compound  space group  case  method  atomic volume [Å^3/atom]  measured
Cl₆MoRb₂  No. 225  -  PET-OMat-S (machine-learned potential)  30.1  -
SZn  No. 186  +1.6% isotropic strain within the (0001) plane  DFT (PBEsol)  19.6  unstrained SZn (8-layer polytype, P63mc): volume 19.71 Å³/atom (diffraction)